Calculated properties

With PBEsol, we obtain for orthorhombic Ni4LaSi (Cmmm, no. 65) an enthalpy of formation of -0.56 eV/atom.
Calculations on orthorhombic Sn2SrSe3 (Immm, no. 71) (+2.4% uniaxial strain along [010]) with PBEsol yield an atomic volume of 28.3 Å^3/atom.
Calculations on tetragonal Al2GaZr (I4/mmm, no. 139) with r2SCAN yield an atomic volume of 17.4 Å^3/atom.
Calculations on rhombohedral AgTi (R-3m, no. 166) with AM05 yield a D(E) averaged from about 0.4 eV below to about 0.4 eV above EF of 1.223 states/eV per atom.
Calculations on Nb6CoPt (Pm-3) with HSE06 yield a magnetic moment of 0.12 μB/atom.
Calculations on SnC2N2O2 (P-1) with rev-vdW-DF2 yield an atomic volume of 15.0 Å^3/atom.
With HSE06, we obtain for tetragonal double perovskite strontium zinc tungstate a theoretical smallest valence-to-conduction band gap at the same k-point of 4.674 eV and an optical transition energy (median) of 9.641 eV.
With MACE-MPA-0 (machine-learned potential), we obtain for rhombohedral MgCd3S2Te2 (R3m, no. 160) a bulk elastic modulus of 41 GPa.
With r2SCAN, we obtain for rhombohedral Sc5GaInSb7 (R3m, no. 160) a reciprocal of the direction-averaged inverse hole effective mass of 0.251 mₑ.
With OFR2, we obtain for tetragonal SnNa2BrI3 (I4mm, no. 107) a theoretical smallest valence-to-conduction band gap at the same k-point of 1.019 eV.
Calculations on CrMn2Pt (Fm-3m) with PET-OMat-S (machine-learned potential) yield a GH of 28.74 GPa, an E_VRH of 80.79 GPa, a c11 of 144.7 GPa, a c12 of 142.1 GPa, a c44 of 89.64 GPa and a ν (Hill average) of 0.406.
In experiments on unstrained C16H24Cl2N2O4 (P-1), the volume is 8.71 Å³/atom (100 K, diffraction). Calculations on triclinic C16H24Cl2N2O4 (P-1, no. 2) (-2% biaxial strain in the (001) plane) with r2SCAN+D3(BJ) yield an atomic volume of 8.3 Å^3/atom.